DFT results

NiAs-type IrSn (P63/mmc) | GGA-PBE | density: 12.96 g/cm³ | energy above competing phases: 0 meV/atom | cohesive energy: 5.46 eV/atom | states at Fermi level: 0.42 per eV per atom
2e15 cm⁻³ doped Al3InAs4 of thickness 1.5 µm | GGA-PBEsol | energy above the binaries: 8.6 meV per atom
antiperovskite La3InN (#221) | GGA-PBE | volume: 27.2 Å³ per atom [experiment: volume 26.96 Å³/atom (diffraction)]
WO3 (#129), non-spin-polarized | r²SCAN | theoretical least direct gap: 0.94 eV [experiment: WO3 (P21/c): smallest direct gap 3.5 eV (direct optical gap, photoelectrochemical)]
B-Ta2O5 | r²SCAN | volume: 12.0 Å³ per atom [experiment: Ta2O5 (Pmmm): volume 12.73 Å³/atom (diffraction)]
Mg2TiO3 (#194) | r²SCAN | density: 4.29 g/cm³ | energy above competing phases: 39 meV/atom | cohesive energy: 5.65 eV/atom
CaRuF6 (#148) | r²SCAN | theoretical least direct gap: 0.70 eV
fourfold-coordinated vacancy adjacent to Sc and Al in Y2O3 at Δμ(O) = −2 eV | Our DFT code (r²SCAN, Freysoldt) | depth of the first electron: 1.72 eV | correlation energy U: 0.783 eV
Rb2Cd2O3 (#12), (110) surface | r²SCAN+rVV10 | surface energy: 0.60 J/m²
Si: silicon with 1 As added and 2 Si removed, structure dc12d5 | Our DFT code (PBEsol) | energy from the start: -0.74 eV
CsCu3Au6 (#162), (0001) surface | GGA-PBE | surface energy: 0.24 J/m²
YSnSbO6 (P312) | r²SCAN | density: 6.00 g/cm³ | energy above competing phases: 23 meV/atom | cohesive energy: 5.35 eV/atom
La2ON (P4/mmm) | r²SCAN | formation energy: -2.35 eV per atom
Ac2TeS2 (#164) | r²SCAN+rVV10 | formation energy: -2.38 eV per atom
10^15 cm⁻³ Zn-doped CuI from growth at 200 °C and anion share 0.85 | HSE (33% exact exchange) with PBEsol spin-orbit and vibrational edge shifts | acceptor level: 0.150 eV
CsSrCu8 (Cmcm), (010) surface | GGA-PBE | work function: 1.69 eV
Al2TeSe2 (#109) | r²SCAN+rVV10 | formation energy: -0.85 eV per atom
zinc-blende BeS (#216), (110) surface | r²SCAN | ionization potential: 6.74 eV
La3CuGeSe7 (P63) | r²SCAN | volume: 26.0 Å³ per atom [experiment: volume 25.46 Å³/atom (diffraction)]
CuAlO2, doped with 10^17.6 cm⁻³ Mg, grown at 1100 °C with anion share 0.6 and copper share 0 and 10^−0.5 bar of hydrogen, annealed at 550 °C | VASP (PBEsol) (remark: hydrogen from H2 or its compound with the anion, whichever gives it the lower chemical potential) | log10 of the compensating charge per cm³: 15.28 | supersaturation: -1.34 eV
VRhAs (#189) | r²SCAN | density: 8.60 g/cm³ | energy above competing phases: 32 meV/atom | cohesive energy: 4.91 eV/atom | states at Fermi level: 0.15 per eV per atom
Na2SrO2 (P-3m1) | r²SCAN | volume: 15.0 Å³ per atom
GaAs: GaAs with 3 As removed, in charge state −1, structure 86b4dd | Our DFT code (PBEsol) | energy from the start: -0.83 eV
CsSc5AlTe2 (#123) | GGA-PBE | formation energy: -0.64 eV per atom
10^20.25 cm⁻³ Zn-doped GaSb from growth at 700 °C and anion share 1 | VASP (PBEsol with hybrid band edges) (remark: in holes, at the solubility limit) | log10 of the doping limit per cm³: 20.49
NbOF5-pillared Cd(pyrazine)2 framework at a strain of −2% | r²SCAN-D4 | binding of CO2: 47.2 kJ/mol | binding of C2H2: 48.5 kJ/mol | binding of Xe: 30.7 kJ/mol
TlAsSe2 (#1) | r²SCAN | formation energy: -0.29 eV per atom
ZnSe doped to 10^18 cm⁻³ with nitrogen, grown at 800 °C in 10^0 bar of hydrogen with the anion chemical potential a fraction 0 of the way from the anion-poor to the anion-rich limit, and subsequently annealed at 800 °C | HSE (33% exact exchange) defect and phase energies in mass action | supersaturation: -0.271 eV
TbNi4Pb (#216) | r²SCAN | formation energy: -0.23 eV per atom
Li5O2F (#44), ion: Li, by: vacancy, directions: 3 | r²SCAN (on a learned potential's structures, which DFT didn't relax again where its forces were small, with any size correction from that potential's own relaxations) | migration barrier for Li by vacancies in all three directions: 0.31 eV
wurtsalt ZnZrN2, (11-20) surface, atoms: as cut | r²SCAN+rVV10 | semilocal ionisation energy: 4.69 eV | semilocal electron affinity: 2.22 eV
InP with 15% AlP, doped with 10^18.3 cm⁻³ Mg, grown at 720 °C with anion share 0.9 and 10^−1 bar of hydrogen, annealed at 550 °C | Our DFT code (r²SCAN) (remark: in holes, at the solubility limit) | log10 of the doping limit per cm³: 17.81